First-principles data

r2SCAN+rVV10 run on CsPb₂I₅ in I4/mcm, tetragonal finished: average volume per atom = 40.3 Å³ per atom
DFT (PBEsol) run on Sc₅Si₃ in P6₃/mcm, hexagonal finished: average volume per atom = 19.1 Å³ per atom
DFT (r2SCAN) run on GdHgCd₂ in Cmcm, orthorhombic finished: average volume per atom = 23.6 Å³ per atom
hybrid DFT (HSE06) run on NiC₂O₄ in P2₁/c, monoclinic finished: average volume per atom = 10.1 Å³ per atom
r2SCAN+rVV10 run on Cs₂Ga₃(As₃O₁₀)(AsO₄)₂ in C2/c, monoclinic finished: average volume per atom = 15.1 Å³ per atom
DFT (r2SCAN) run on Al4C2SeS in P21 finished: average volume per atom = 15.8 Å³ per atom
r2SCAN+rVV10 run on InPaO₄ in I4₁/amd, tetragonal finished: average volume per atom = 12.3 Å³ per atom
DFT (r2SCAN) run on rhombohedral La₂Ni₇ finished: average volume per atom = 14.7 Å³ per atom [experiment: La2Ni7 (P63/mmc): volume 15.21 Å³/atom (diffraction)]
DFT (r2SCAN) run on V₃Fe₄Ga in R3̄m, rhombohedral finished: average volume per atom = 12.6 Å³ per atom
DFT (r2SCAN) run on Ba₁₅CdTi₂₄O₆₄ in Cm, monoclinic finished: average volume per atom = 14.3 Å³ per atom
DFT (r2SCAN) run on Hf4GaAlC2 in P-6m2 finished: average volume per atom = 16.4 Å³ per atom
hybrid DFT (HSE06) run on HfV2O6 in Pbcn finished: average volume per atom = 10.2 Å³ per atom